When Ba3NF3 (P21/m) is calculated with DFT-LDA, the calculated band gap is 1.21 eV.
We ran DFT (PBEsol) on trigonal CaH$_{2}$CdO$_{2}$Cl$_{2}$ (P3m1) and found that its static dielectric constant is 8.2.
When cuprostibite (Cu$_{2}$Sb) is calculated with DFT (PBEsol), the resistivity from phonons at 300 K (in the basal plane) is 8.500 μΩ cm, the resistivity from phonons at 300 K (along c) is 10.25 μΩ cm, the electron-phonon coupling constant λ is 0.317 and the electrons' mean free path at 300 K is 12.87 nm.
We ran DFT (r2SCAN) on trigonal Sn$_{2}$GeSe$_{3}$ (P3m1) and found that its lowest optical phonon at the zone centre (negative if imaginary) is 46.55 cm⁻¹.
When tetragonal Ga$_{5}$P$_{4}$Sb (I$\bar{4}$) is calculated with GFN1-xTB (tight binding), the volume is 23.5 Å³ per atom.
We ran r2SCAN+D3(BJ)-ATM on cubic FrCsTiCl$_{6}$ (F$\bar{4}$3m) and found that its calculated smallest direct gap is 2.585 eV.
When cubic LaYInAl (F$\bar{4}$3m) (in the unit cell of LaYInZn) is calculated with DFT (PBEsol) (remark: without LO-TO splitting), the highest zone-center phonon is 212 cm⁻¹.
We ran DFT (PBEsol) on orthorhombic Mg$_{2}$CdTe$_{2}$Se (Cmc2$_{1}$) and found that its longitudinal speed of sound in a polycrystal is 3.623 km/s, its transverse speed of sound in a polycrystal is 1.689 km/s and its elastic Debye temperature is 179.7 K.
When Rb2AlH5 (P4/mmm) is calculated with DFT-LDA, the lowest optical phonon at the zone centre (negative if imaginary) is 74.36 cm⁻¹.
When tetragonal K$_{2}$NaAuO (P4/mmm) is calculated with DFT (PBEsol), the bulk modulus is 24 GPa.
We ran r2SCAN+D3(BJ) on orthorhombic Na$_{3}$TlI$_{4}$ (Cmmm) and found that its volume is 35.5 Å³ per atom.
We ran MACE-MPA-0 (machine-learned potential) on Ti2Se (P63/mmc) and found that its volume is 17.9 Å³ per atom. Measurements on Ti2Se (Pnnm) find a volume of 16.46 Å³/atom (diffraction).